Compound  Space group  System  Method  Remark  Result  experiment
ordered BaS₀.₅Te₀.₅  R3̄m, no. 166  -  HSE06@PBE  -  theoretical smallest direct gap 2.683 eV  -
FeNiB  Fmmm, no. 69  -  LDA (VWN)  -  theoretical band gap 0.00 eV  -
Al₃SbAs₂  P3m1, no. 156  at the lattice parameters of Ga₃SbAs₂  B3PW91  -  theoretical band gap 1.89 eV  -
TaMo  Pm3̄m, no. 221  +0.5% (111) biaxial strain  PBE  -  volume 16.9 Å³/atom  -
Nb₃TiO₈  P2/m, no. 10  -  PBEsol  -  lattice constant a 4.822 Å; lattice constant b 2.919 Å; lattice constant c 9.635 Å; density 5.566 g/cm³; mean distance to the nearest neighbour 1.991 Å; β of the conventional cell 90.68 °  -
omega-phase titanium  -  uniaxially strained by +1% along [112̄0], zero transverse strain  LDA  -  density of states within about 0.2 eV of the Fermi level 1.043 states/eV per atom; mean Fermi velocity 2.155 10⁵ m/s  -
ordered Sc₀.₇₅Ga₀.₂₅N  R3̄m, no. 166  [112̄0] axis strained uniaxially by +0.75%  PBEsol  -  energy relative to the unstrained cell 0.586 meV/atom; uniaxial stress, positive in tension 2.459 GPa  -
ordered W₀.₇₅Mo₀.₂₅Ge₀.₂₅Si₁.₇₅  Cm, no. 8  +2.4% (001) biaxial strain  r²SCAN  -  volume 14.1 Å³/atom  -
Ta2NbW3  Cmmm  -  r²SCAN  -  density of states within about 0.2 eV of the Fermi level 0.737 states/eV per atom  -
GaAl₂AsSb₂  Imm2, no. 44  at 6 GPa  PET-OMat-S (machine-learned potential)  without LO-TO splitting  highest zone-center phonon 382 cm-1  -
α-platinum(IV) oxide  P6₃mc, no. 186  [11̄00] axis strained uniaxially by -1%  HSE06@PBE  -  theoretical smallest direct gap 3.455 eV  -
CsScBr₂Cl  P4/mmm, no. 123  +1.5% (110) biaxial strain  r²SCAN  -  density of states within about 0.2 eV of the Fermi level 0.546 states/eV per atom  -
In₂GaP₃  P3m1, no. 156  +1.5% (0001) biaxial strain  PBEsol  -  lattice constant a 4.113 Å; lattice constant c 9.878 Å; density 4.501 g/cm³; mean distance to the nearest neighbour 2.462 Å; shortest distance from P to its first shell of neighbours 2.354 Å; longest distance from P to its first shell of neighbours 2.550 Å  -
ordered HgSe₀.₅Te₀.₅  P4̄m2, no. 115  at the lattice parameters of Cd₂SeTe  MACE-MPA-0+D3(BJ) (machine-learned potential)  without LO-TO splitting  highest zone-center phonon 145 cm-1  -
CaRu₂PAs  I4mm, no. 107  at the lattice parameters of CaFe₂PAs  PBEsol  -  density of states within about 0.2 eV of the Fermi level 0.443 states/eV per atom  -
Ga₂AlPAs₂  P3m1, no. 156  -  PBEsol  -  bulk modulus 75 GPa  -
MnFeNi₂  Pmm2, no. 25  uniaxially strained by -3.6% along [100], zero transverse strain  MEAM (force field)  -  energy relative to the unstrained cell 14.99 meV/atom; uniaxial stress, positive in tension -12.28 GPa  -
HfSi2  Fddd  -  MACE-MPA-0 (machine-learned potential)  -  volume 16.1 Å³/atom  HfSi2 (Cmcm): volume = 16.23 Å³/atom (diffraction)
RbPb2I5  I4/mcm  -  PBE+D3(BJ)  doubtful: it includes the strain energy of another functional's geometry  formation energy -1.15 eV/atom  -
gallium antimonide (GaSb)  -  nanosheet  RPBE  doubtful  work function 4.81 eV  -
MgV6As3P  P-6m2  -  PBE  -  volume 14.8 Å³/atom  -
CaCd₂  I4/mmm, no. 139  -  MS2  -  formation energy -0.24 eV/atom  -
Ba4MnTaO8  Cmmm  -  PBE+U  -  lattice constant a 5.870 Å; lattice constant b 13.20 Å; lattice constant c 5.859 Å  -
Sn4Si4C5Ge3  P3m1  +1.2% biaxial strain in the (0001) plane  rev-vdW-DF2  -  theoretical band gap 0.00 eV  -
VMoGe₄  P2₁/m, no. 11  [100] axis strained uniaxially by -2%  PBEsol  -  density of states within about 0.4 eV of the Fermi level 0.433 states/eV per atom; energy relative to the unstrained cell 4.469 meV/atom; uniaxial stress, positive in tension -4.577 GPa  -
HfN  P-6m2  -  RPBE  -  bulk modulus 229 GPa  HfN (rock salt, Fm-3m): bulk modulus = 306 GPa (from single-crystal elastic constants)
zinc-blende Sn₀.₅Si₀.₅  -  -4.5% (111) biaxial strain  PET-MAD-S 1.6+D3(BJ) (machine-learned potential)  -  volume 25.3 Å³/atom  -
HfNiSi2  Pmn21  -  MACE-MPA-0 (machine-learned potential)  -  formation energy -0.56 eV/atom  -
LaTiNO₂  Pmma, no. 51  -  r²SCAN  -  electron effective mass 0.50 m_e  -
Zr₃Ti₄N₇  C2/m, no. 12  [001] axis strained uniaxially by +0.8%  PBE  -  theoretical band gap 0.00 eV  -
ordered W₀.₅Mo₀.₅S₀.₅Se₁.₅  P3m1, no. 156  -1.5% (0001) biaxial strain  PBE+D3(BJ)  -  volume 18.7 Å³/atom  -
NiAg  Cmmm  -  revTPSS  -  magnetic moment 0.16 μB/atom  -